Computed values

| Compound | Symmetry | System | Method | Remark | Result | lab value |
|---|---|---|---|---|---|---|
| RbK₃S₄ | C2 | - | r2SCAN+rVV10 | - | atomic volume 32.0 A^3/atom | - |
| ThRu2P2 | I4/mmm | (103) surface | r2SCAN+rVV10 | - | electron work function 4.03 eV | - |
| Lu₃Ni₇B₂ | P6₃/mmc | - | DFT-r2SCAN | - | calculated VBM–CBM gap 0.00 eV | - |
| LaAlH₆ | R-3m | - | DFT-r2SCAN | - | ΔEf -0.43 eV/atom | - |
| La2C2Te | C2/m | - | DFT-r2SCAN | - | net spin moment 0.00 μB per atom | - |
| ZnTa₂O₆ (zinc tantalate) | P-31m | - | DFT-r2SCAN | - | atomic volume 11.6 A^3/atom | ZnTa2O6 (Pbcn): volume 11.32 Å³/atom (diffraction) |
| CsCuCl₂ | R-3m | spin-unpolarized | r2SCAN+rVV10 | - | calculated VBM–CBM gap 3.31 eV | - |
| C: diamond with 3 C removed, in charge state −1, structure 73b1e7 | - | - | Our DFT code (PBEsol) | - | energy relative to the starting structure 0.00 eV | - |
| Ti₂Ir | I4/mmm | (110) surface | DFT-PBE | - | electron work function 4.14 eV | - |
| ZrTi₄Te₄ | I4/m | - | DFT (LDA) | - | net spin moment 0.00 μB per atom | - |
| gallium-doped 4H-SiC with a doping concentration of 10^18.05 cm⁻³, grown at 1400 °C and anion share 1 | - | - | VASP (PBEsol) | an upper limit | log10 of the compensating charge density in cm⁻³ 12 | - |
| K₂LiAlCl₆ | P-3m1 | - | evGW0 | - | calculated VBM–CBM gap 8.26 eV | - |
| PbLaO₂Br | Cmcm | - | DFT-HSE06 | - | calculated smallest direct gap 4.54 eV | - |
| MgNiSi | Pnma | - | DFT-r2SCAN | - | net spin moment 0.00 μB per atom | - |
| AuBe | Pm-3m | - | DFT-PBE | - | crystallographic density Dx 13.16 g cm⁻³; formation energy ΔEcp relative to the most competing phases 24 meV atom⁻¹; cohesive energy 3.51 eV/atom; N(EF) 0.24 per eV per atom | - |
| SrCa₂Ni₉ | R-3m | - | DFT-r2SCAN | - | net spin moment 0.26 μB per atom | - |
| Bi in Ag at 370 °C and +0.4 GPa | - | - | VASP (PBE) | positive pressure is hydrostatic tension | binding energy of the vacancy–solute complex 0.277 eV; relaxation volume per solute atom 13.3 Å^3; pre-exponential frequency factor 1.73 THz; log10 solute diff. coeff. (cm2/s) -11.05 | - |
| KTh₂ZrAs₄ | R-3m | - | DFT-r2SCAN | - | crystallographic density Dx 6.71 g cm⁻³; cohesive energy 5.02 eV/atom; N(EF) 0.337 per eV per atom | - |
| Rb₂Al₂As₂O₇ | R-3m | - | DFT-r2SCAN | - | calculated smallest direct gap 5.04 eV | - |
| Si: silicon with 2 Si removed, in charge state +1, structure f8fd73 | - | - | Our DFT code (PBEsol) | - | energy relative to the starting structure -1.19 eV | - |
| K₃Br₂Cl | P-3m1 | Hᵢ | the study of a defect (r2SCAN, against HSE06's band edges) | - | ΔHf of the defect at EF = E_VBM + Eg/2 in its most favorable growth limit 2.60 eV | - |
| CsGaH2 | Pnma | - | DFT-r2SCAN | - | atomic volume 22.5 A^3/atom | - |
| cubic K₂Sn₂O₃ | - | - | r2SCAN+rVV10 | - | crystallographic density Dx 4.26 g cm⁻³; formation energy ΔEcp relative to the most competing phases -50 meV atom⁻¹; cohesive energy 4.11 eV/atom | K2Sn2O3 (rhombohedral, R-3m): density 3.98 g/cm³ |
| SnS (dopant: Tl, doping density: 10^18.5/cm³, growth: 300 °C at anion share 1) | - | - | HSE (33% exact exchange) defect energies in mass action | - | log₁₀(p/cm⁻³) 18.52; log10 of the compensating charge density in cm⁻³ 12.76; supersaturation in energy terms -0.0965 eV | - |